Calculated properties

## Fe₃GaSi₂ (space group P6/mmm), (202̄1)-oriented surface
r²SCAN results
surface energy per unit area: 1.95 J/m²

## monoclinic double perovskite Sr₂YNbO₆, (010)-oriented surface
r²SCAN results
surface energy per unit area: 1.20 J/m²

## Al₃BN₄ (space group Cm)
r²SCAN results
high-frequency dielectric constant ε_∞ (r2SCAN): 4.46

## Sc₃AlO₆ (space group Ia3̄)
HSE results
enthalpy of formation: -3.53 eV per atom

## NiPd₂Te₂ (space group Ibam)
r²SCAN results
r2SCAN square-wire resistivity ρ (w = 8 nm, T = 300 K): 47.9 μΩ·cm

## Sc₃Al₅O₁₂ (space group Ia3̄d), gap: G0W0, wavelength: 193, thickness: 500
r²SCAN with independent particles and G0W0's gap, at 193 nm results
refractive index at 193 nm (for photon energies below the direct gap): 2.024
birefringence at 193 nm (if below the direct band gap): 0.000

## CdSbSe₂Cl (space group C2/m), (101̄)-oriented surface
r²SCAN+rVV10 results
VBM depth below vacuum: 5.92 eV

## La₅Ni₂Cu₅ (space group C2/m)
r²SCAN results
principal plasma energy ratio ħω_p,mid/ħω_p,max: 0.82
planar-surface α_s: 38 %
visible light transmittance of a film 200 nm thick: 0.00 %
plasmonic FOM (−Re ε/Im ε) at 555 nm: 0.34
reflectance (555 nm): 56 %
555 nm reflectivity contrast between light polarizations: 6 points

## La₂N (space group R3̄m)
r²SCAN results
magnetic moment per atom: 0.26 μ_B/atom

## LaHfPd6 (space group P4/mmm)
the bands' velocities (r²SCAN, with PBEsol's spin-orbit correction) results
plasma energy ħω_p (r2SCAN): 3.62 eV

## Th2S3-type Ti2O3 (space group Pnma)
r²SCAN results
compression modulus: 258 GPa
experimental value: bulk modulus = 258.3 GPa (powder, synchrotron X-ray diffraction under pressure)

## Sr₂Ga (space group C2/m), (401)-oriented surface
r²SCAN+rVV10 results
surface energy per unit area: 0.51 J/m²

## CuBSeS (space group Cc)
r²SCAN results
atomic volume: 15.4 A^3/atom

## VMoO₅ (space group P4/n)
r²SCAN+U+rVV10 results
four-phonon contribution to the total scattering rate of heat-carrying phonons at 300 K (BTE, r2SCAN+U): 8.0 %
Λ_50 (r2SCAN+U phonon BTE, 300 K): 26.9 nm

## CuMg₁₄CdO₁₆ (space group Pmmm)
harmonic phonons (r²SCAN+U, with PBEsol+U's Born charges) results
softest zone-centre optic mode frequency (r²SCAN+U, negative when imaginary): 127 cm⁻¹
max. phonon frequency at q = 0 (r2SCAN+U, without NAC): 649 cm⁻¹
minimum phonon frequency over cell-doubling q-points calculated with r2SCAN+U (negative values indicate imaginary modes): 91 cm⁻¹
largest imaginary phonon frequency (r2SCAN+U, reported as negative, 0 if none): 0 cm⁻¹
highest lattice vibrational frequency from r2SCAN with a Hubbard U correction: 700 cm⁻¹
average vibrational frequency from r2SCAN with a Hubbard U correction: 374 cm⁻¹

## CuMg₂V₂O₈ (space group P2₁/c)
Boltzmann equation in r²SCAN+U results
remark: without scattering by spins
lattice thermal conductivity anisotropy κ_max/κ_min at 300 K (r2SCAN+U): 1.32
lattice thermal conductivity along the least conductive direction at 300 K (r2SCAN+U): 5.45 W/(m K)
orientation-averaged phonon thermal conductivity at T = 300 K from r²SCAN+U Boltzmann transport calculations: 6.58 W/(m K)

## Ga4GeSb2Se (space group I-42m)
HSE results
HSE06 Fermi surface complexity factor for electrons: 1.1
HSE06 electron effective mass along the lightest direction: 0.10 mₑ
HSE06 electron effective mass along the heaviest direction: 0.10 mₑ
smallest HSE06 direct gap between the first and second conduction bands near the band edge: 0.97 eV
assured Fermi surface complexity factor for electrons from HSE06: 0.8
assured HSE06 electron DOS effective mass: 0.05 mₑ

## BaInGeH (space group P3m1)
r²SCAN results
ρ_calc: 5.65 g/cc
energy relative to the most stable decomposition products: -31 meV/atom
E_coh: 3.24 eV per atom

## TmPdZn (space group P6̄2m), (112̄0)-oriented surface
r²SCAN results
surface energy per unit area: 1.34 J/m²

## CuIn₂AsS₂ (space group I4̄m2)
HSE results
calculated direct gap E_g^dir: 0.64 eV

## LiBe4P3 (space group R-3m)
HSE results
calculated E_g: 1.43 eV

## V6CoNi (space group Pm-3)
r²SCAN results
magnetic moment per atom: 0.00 μ_B/atom

## NbMo₂O₆ (space group P4₂/mnm), (110)-oriented surface
r²SCAN results
VBM depth below vacuum: 5.23 eV

## Ho₂NiSi (space group P2₁/m)
r²SCAN results
remark: 4f moments left out
magnetic moment per atom: 0.00 μ_B/atom

## Cu₂InAlS₄ (space group I4̄)
r²SCAN results
ρ_calc: 4.18 g/cc
energy relative to the most stable decomposition products: 5 meV/atom
E_coh: 4.00 eV per atom

## MnVO4 (space group Cmcm), temperature: 300
r²SCAN+U results
remark: without scattering by spins
largest principal value of the r2SCAN+U BTE lattice thermal conductivity tensor at 300 K: 7.10 W/(m K)
average lattice thermal conductivity of the isotopically pure crystal at 300 K (BTE, r2SCAN+U): 6.44 W/(m K)
lattice thermal conductivity along the a axis at 300 K from the Boltzmann transport equation with r2SCAN+U: 7.10 W/(m K)
b-axis lattice thermal conductivity κ_l at T = 300 K from Boltzmann transport theory at the r²SCAN+U level: 5.16 W/(m K)
r²SCAN+U Boltzmann transport lattice thermal conductivity κ_lat along [001] at 300 K: 7.04 W/(m K)

## La₁₀Si₈O₃ (space group P6/mmm)
r²SCAN+rVV10 results
rigidity modulus: 52 GPa
E: 130 GPa

## Sc₅NbRu₆ (space group P3̄m1)
r²SCAN results
magnetic moment per atom: 0.00 μ_B/atom

## Y₆N₅ (space group C2/m), gap: HSE06
an index that was given by hand results
remark: with an index that was given by hand
two-pitch best-focus delta of the mask: 6.5 nm
layer thickness d (OD = 3, λ = 193 nm): 96 nm
image contrast of the mask's dense lines: 99.0 %
index of refraction of the film at 193 nm: 1.55
extinction coefficient k of the film at 193 nm: 1.13

## Pt₂CdZn (space group P4/mmm)
r²SCAN results
magnetic moment per atom: 0.00 μ_B/atom

## Ta₄W (space group I4/m)
r²SCAN+rVV10, for the best-conducting or the mean polarisation results
remark: above a zero of ε1 at 1.95 eV that is too damped to count
lowest plasmon energy for the most conductive or the average polarisation: 23.17 eV

## BaSiP₂ (space group I4̄2d), temperature: 600, bands: hse06, carriers: holes, doping: 19
strained cells' levels (r²SCAN, without spin-orbit coupling) results
deformation potential E_def of the valence band: 2.2 eV